Ta2Ru5Rh (space group Amm2) by SOGGA => E_form -0.23 eV per atom
orthorhombic BrCs4H3 (space group Pmmm) by PET-MAD-S 1.6 (machine-learned potential) => cell volume per atom 38.1 Å³ per atom
RbKLi2Se2 (space group P4mm), As substituting for Se (site 2 of 2), 1 in 8 by r²SCAN => unit-cell edge length a 4.591 Å, c-axis lattice parameter 7.378 Å, average bond length at the dopant site (4 nearest neighbors) 2.671 Å, ΔV_atom/V_atom 1.312 %
Ni4AgCu4Sn3 (space group Cm), Al substituting for Sn (next to 2 Ag, 6 Cu and 4 Ni), 1 in 9 by optPBE-vdW => N(E) within ~0.4 eV of E_F 0.523 states/eV per atom
hexagonal titanium molybdenum nitride (TiMo3N4) (space group P6_3/mmc) by WC (remark: doubtful: it includes the strain energy of another functional's geometry) => E_form -0.90 eV per atom
orthorhombic ruthenium antimonide (RuSb) (space group Pnma) by GGA-PBEsol => cell volume per atom 18.1 Å³ per atom; vs experimental value: volume = 18.15 Å³/atom (diffraction)
monoclinic BFS (space group P2_1/m), neutral B vacancy, simulation box of 24 atoms by DFT-LDA (remark: doubtful) => total spin magnetic moment of the cell 0.332 Bohr magnetons, highest spin moment of any atom 0.077 Bohr magnetons
tetragonal gold gallium selenide (AuGa2Se4) (space group P-42m), neutral Au vacancy, 28-atom host supercell, chemical potentials taken from the elemental phases by GGA-PBEsol => formation energy -0.41 eV
Hf2Se3 (space group P21/m), neutral Se vacancy (5-fold site), 30-atom cell by r²SCAN => mean outward NN displacement Δr around the defect -0.034 Å, greatest distance moved by any host atom 0.125 Å
triclinic Mg5Ga4Al4 intermetallic (space group P-1), neutral Mg vacancy (4-fold site), 26-atom host supercell, chemical potentials taken from the elemental phases by PET-OMAD-S (machine-learned potential) => formation energy 1.03 eV
BaCu2Se2 (space group Pnma), (001) surface, 21.3 Å film by HSE12s => valence band maximum below the vacuum level 3.57 eV
Nb2Ru6B (space group Fm-3m) by PET-OMat-S (machine-learned potential) => longitudinal sound velocity v_l (polycrystalline) 6.367 km s⁻¹, polycrystalline transverse sound velocity 3.408 km s⁻¹, Debye temperature from elastic wave velocities 470.5 K
tetragonal LiNaPo (space group P4/nmm), Zn incorporated on the Li sublattice, 1 out of 8 by TM (remark: doubtful: it includes the strain energy of another functional's geometry) => ΔE_sub 2.25 eV
rhombohedral CGe4Si7 (space group R3), neutral Si vacancy (site 3 of 5), 24-atom host supercell, chemical potentials taken from the elemental phases by GGA-PBEsol => formation energy 1.78 eV
hexagonal gold gallium antimonide (Au2Ga2Sb) (space group P6_3/mmc), (0001) slab, 12.8 Å thick film by HSE => workfunction 4.22 eV
tetragonal BN4Zr5 (space group I4/m), neutral Zr vacancy (next to 1 B and 5 N), 30-atom host supercell, chemical potentials taken from the elemental phases by HSE (remark: doubtful: it includes the strain energy of another functional's geometry) => formation energy 4.63 eV